Computed values

Crystal & Symmetry & System & Theory & Remark & Ionisation energy [eV] & lab value \\
\hline
MgZnSSe & R3m & (11-20) surface, 8.0 Å film & GGA-PBEsol & - & 6.02 & - \\
AlGaNAs & R3m & (11-20) surface, 3.5 Å slab & revPBE & - & 5.22 & - \\
2H-tungsten disulphide & - & two-dimensional crystal, thickness of 5 layers & DFT-LDA & - & 5.41 & WS2 (R3m): ionisation energy 5.74 eV (film, 1 layer) \\
Ge$_2$CO$_2$ & I-4m2 & two-dimensional crystal, thickness 1 layer & PBE+D3 & - & 7.63 & - \\
CdSnTe$_2$ & R-3m & (11-20) surface, 8.7 Å slab & GGA-PBEsol & - & 4.43 & - \\
AlInO$_3$ & P6$_3$/mmc & (10-10) surface, 5.6 Å slab & GGA-PBEsol & - & 6.11 & - \\
ordered InTe$_{0.5}$Se$_{0.5}$ & P6$_3$mc & two-dimensional crystal, thickness of 3 layers & HSE06 hybrid DFT & doubtful & 5.27 & - \\
α-MgH2 & P42/mnm & (001) surface, 6.0 Å film & PBE+D3 & - & 5.46 & - \\
orthorhombic tridymite (silicon dioxide) & C222$_1$ & (1 1 0) surface, 13.1 Å slab & r2SCAN meta-GGA & - & 6.71 & SiO2 (amorphous): ionisation energy 9.4 eV \\
Zn$_2$MgTe$_3$ & Imm2 & (1 0 0) surface, 6.5 Å slab & HSE06@PBE & - & 5.86 & - \\
β-AlGaO$_3$ & - & (0 0 1) surface, 16.8 Å slab & PBE+D4 & - & 7.15 & - \\
CdHfCl₆ & R3 & 2D sheet, 2 layers & GGA-PBE & doubtful: the reference from which the result counts may be unsound & 8.03 & - \\
ordered CsBr$_{0.5}$Cl$_{0.5}$ & R-3m & (11-20) surface, 5.0 Å slab & GGA-PBE & - & 5.51 & - \\
ordered Ta$_{0.5}$Nb$_{0.5}$P & Pc & (0 1 0) surface, 14.1 Å slab & r2SCAN meta-GGA & - & 3.89 & - \\
CdBe$_3$S$_3$Se & R3m & (11-20) surface, 7.2 Å slab & r2SCAN meta-GGA & - & 5.91 & - \\
chromium(III) bromide & - & two-dimensional crystal & HSE06 hybrid DFT & - & 7.41 & - \\